Computed values

PuGe (Pnma); r2SCAN-L; magnetic moment 2.9 μB per atom
Mg2SnSi2O8 (C2/m); GW (G₀W₀@r2SCAN); calculated minimum direct band gap 6.799 eV
RuCo₂NiPtAl₅ (Amm2); HSE06 hybrid DFT; calculated E_gap 0.0 eV
HgAt (Fm3̄m); DFT (PBEsol) (remark: doubtful: the cell is unstable against strain in DFT); second-order elastic constant C11 20.84 GPa; second-order elastic constant C12 37.75 GPa; second-order elastic constant C44 3.84 GPa
C₄H₁₀N₄O₂ (P1̄), at p = 4 GPa; r2SCAN+D3(BJ) (remark: doubtful: the cell isn't fully relaxed); atomic volume 7 A^3/atom
BiI3-type FeCl₃; r2SCAN+rVV10 (remark: not the ground state); largest atomic spin magnetic moment 3.989 Bohr magnetons [observed: ordered moment = 4.3 μB (for Fe, 4.2 K, neutron diffraction)]
Mo2ReS4Se2 (Cm), +1.5% biaxial strain in the (001) plane; rev-vdW-DF2; atomic volume 19 A^3/atom
Nb₂GeSe₂ (R3̄m), [11̄00] axis strained uniaxially by -1.2%; r2SCAN+D3(BJ); density of electronic states g(E) within roughly 0.2 eV on either side of the Fermi level 0.487 states/eV per atom; total energy per atom referenced to zero strain 0.882 meV per atom; σ_uniaxial (tensile > 0) -1.218 GPa
cobalt nickel silicide CoNiSi₂ (P2₁); r2SCAN meta-GGA (remark: doubtful: the average over energy may be far from the value at the Fermi level itself, and can even change the other way); density of electronic states g(E) within roughly 0.2 eV on either side of the Fermi level 0.388 states/eV per atom
strontium indium oxide Sr₃In₂O₆ (I4/mmm), -1.5% equibiaxial strain in (001); LAK; calculated minimum direct band gap 2.689 eV
In₂Al₂NP₃ (P3m1); LAK (remark: doubtful: so small a gap may close between the k-points); calculated E_gap 0.0 eV
Sr-Ag-Ga compound Sr₄Ag₃Ga (Pmm2), same cell size and shape as Sr₄Zn₃Ga; v2-sregTM; density of electronic states g(E) within roughly 0.2 eV on either side of the Fermi level 0.768 states/eV per atom
copper niobium sulfide Cu₃NbS₄ (I4̄2m), same cell size and shape as Cu₃NbSe₄; r2SCAN meta-GGA; bulk elastic modulus 34 GPa
Co2PtNi2Al5 (P4mm); AM05+SOC; calculated E_gap 0.0 eV
HfPdNiAl (F-43m); r2SCAN meta-GGA; formation energy -0.7 eV atom⁻¹
beta-GaS, [112̄0] axis strained uniaxially by -1.5%; HSE06+D3; electron effective mass m* 0.50 m₀
Ca₃Mn₂CoRu₃As₆ (F222), same cell size and shape as Ca₃Mn₂CoRu₃P₆; DFT (PBEsol); magnetic moment 0.1 μB per atom
Cu-Mo compound Cu₃Mo₁₃ (Amm2), under +0.75% shear between [100] and [001]; optPBE-vdW; calculated E_gap 0.0 eV
In₆N₅As (P31m), [112̄0] axis strained uniaxially by -0.8%; DFT (PBEsol); atomic volume 17 A^3/atom
zinc copper selenide Zn₃CuSe₄ (P4̄3m); DFT (PBEsol); bulk elastic modulus 67 GPa
CaB₄O₇ (Cmcm); mBJ; calculated minimum direct band gap 8.417 eV
MgAlInHfO₆ (R3); EV93; relative permittivity εr (electronic contribution, averaged over directions) 3.792; isotropically averaged refractive index n(λ → ∞) 1.947; refractive index difference ne − no -0.031
SbAlCl₆ (C2/m), -0.5% equibiaxial strain in (010); r2SCAN50; calculated minimum direct band gap 7.132 eV
C₁₂H₄I₄O₂S₄ (P1̄); HSE06+D3(BJ); atomic volume 17 A^3/atom [observed: volume = 17.76 Å³/atom (300 K, diffraction)]
Zr₃CN₂ (P6₃/mmc); PET-OMat-S (machine-learned potential); formation energy -1.4 eV atom⁻¹
beta-GeTe; DFT-LDA; atomic volume 25 A^3/atom [observed: volume = 27.16 Å³/atom (diffraction)]
tantalum platinum silicide TaPtSi (F4̄3m); DFT (PBEsol); bulk elastic modulus 203 GPa
calcium chromium oxide Ca₃Cr₂O₇ (I4/mmm); r2SCAN meta-GGA (remark: not the ground state); formation energy -2.7 eV atom⁻¹
cesium lead silicide Cs₂PbSi (Cmcm); optB88-vdW (remark: doubtful: it relaxed to a cell whose proportions differ from the given one's by over 8%); atomic volume 47 A^3/atom
lanthanum samarium nitride LaSm₃N₄ (Pm3̄m), [110] axis strained uniaxially by -2.4%; r2SCAN meta-GGA; atomic volume 17 A^3/atom
Au-Cu-Ni-In compound Au₂Cu₃NiIn₂ (Amm2); MACE-MPA-0 (machine-learned potential) (remark: without LO-TO splitting); maximum zone-center phonon frequency (no LO-TO splitting) 177 cm⁻¹
IrS2 (Pa-3); PET-MAD-S 1.6 (machine-learned potential); G_VRH 86.42 GPa; VRH Young's modulus 216.3 GPa; second-order elastic constant C11 267.5 GPa; second-order elastic constant C12 84.17 GPa; second-order elastic constant C44 83.09 GPa; isotropic Poisson ratio (VRH) 0.252